Calculations on the Ga$_3$P$_2$As (11$\bar{2}$0) surface (P3m1) (slab thickness = 5.8 Å) with PBE yield an ionization energy of 5.24 eV.
With r2SCAN, we obtain for the cubic GaSb (110) surface (slab thickness = 6.6 Å) an ionization energy of 4.80 eV. In the lab, the (110) surface of GaSb (F-43m) shows an ionisation energy of 4.91 eV ((110) face).
With PBEsol, we obtain for the (11-20) surface of YSeH (P-6m2) (9.5 Å film) an ionization energy of 4.75 eV.
Calculations on the (110) surface of BaWO4 (I41/amd) (5.7 Å film) with PBEsol yield an ionization energy of 7.14 eV.
With PBEsol, we obtain for the (001) surface of rock-salt RbCl (Fm-3m) (13.1 Å film) an ionization energy of 6.05 eV.
Calculations on the InGaAlAs$_3$ (11$\bar{2}$0) surface (P3m1) (slab thickness = 10.3 Å) with revPBE yield an ionization energy of 4.85 eV.
Calculations on a sheet of SnPt2S2TeSe3 with LDA (remark: doubtful) yield an ionization energy of 5.81 eV.
Calculations on the PdPtTe$_2$ (11$\bar{2}$0) surface (R3m) (slab thickness = 4.0 Å) with LDA yield an ionization energy of 5.45 eV.
Calculations on the YSc$_2$InN$_4$ (100) surface (I$\bar{4}$m2) (slab thickness = 11.6 Å) with PBEsol yield an ionization energy of 3.77 eV.
Calculations on a two-dimensional crystal of PbBrI (R3m) (1 layer thick) with rev-vdW-DF2 (remark: doubtful) yield an ionization energy of 6.71 eV.
Calculations on the Cd$_2$ZnSe$_3$ (100) surface (I$\bar{4}$m2) (slab thickness = 6.4 Å) with HSE06@PBE yield an ionization energy of 6.21 eV.
With r2SCAN, we obtain for the Nb$_2$Se$_3$ (010) surface (P2$_1$/m) (slab thickness = 3.4 Å) an ionization energy of 4.82 eV.
Calculations on the ordered Sn$_{0.5}$Si$_{0.5}$O$_2$ (010) surface (Cmmm) (slab thickness = 6.4 Å) with r2SCAN yield an ionization energy of 7.84 eV.
Calculations on the In$_2$GaAlAs$_4$ (010) surface (Cm) (slab thickness = 10.4 Å) with PBE yield an ionization energy of 4.98 eV.
Calculations on the Na$_3$Ag$_2$Cl$_5$ (010) surface (Immm) (slab thickness = 8.3 Å) with r2SCAN yield an ionization energy of 5.52 eV.
With r2SCAN, we obtain for a two-dimensional crystal of ordered SiAs$_{0.5}$P$_{0.5}$ an ionization energy of 5.90 eV.
With r²SCAN+rVV10, we obtain for a two-dimensional crystal of Hf$_2$ZrTiS$_8$ (P2/m) (2-layer-thick film) an ionization energy of 6.57 eV.
With PBE, we obtain for the ordered Ga$_{0.8}$Al$_{0.2}$P (100) surface (Imm2) (slab thickness = 7.8 Å) an ionization energy of 5.46 eV.
Calculations on the (11-20) surface of Cs2O (R-3m) (10.7 Å film) with HSE06@PBE yield an ionization energy of 3.21 eV.
Calculations on a two-dimensional crystal of ScBi$_2$SbTe$_6$ with r²SCAN+rVV10 (remark: doubtful) yield an ionization energy of 5.21 eV.
Calculations on the ordered Sn$_{0.5}$Si$_{0.5}$C (11$\bar{2}$0) surface (P3m1) (slab thickness = 6.7 Å) with PBE0@PBE yield an ionization energy of 5.85 eV.
Calculations on a two-dimensional crystal of ordered MoS$_{0.25}$Se$_{1.75}$ (Cm) (1 layer thick) with r²SCAN+rVV10 (remark: doubtful) yield an ionization energy of 5.56 eV.
With LDA, we obtain for a two-dimensional crystal of SnHfO$_3$ (R$\bar{3}$) (1 layer thick) an ionization energy of 5.61 eV.
With PBE, we obtain for the Ga$_2$AlSbAs$_2$ (010) surface (Imm2) (slab thickness = 18.8 Å) an ionization energy of 4.72 eV.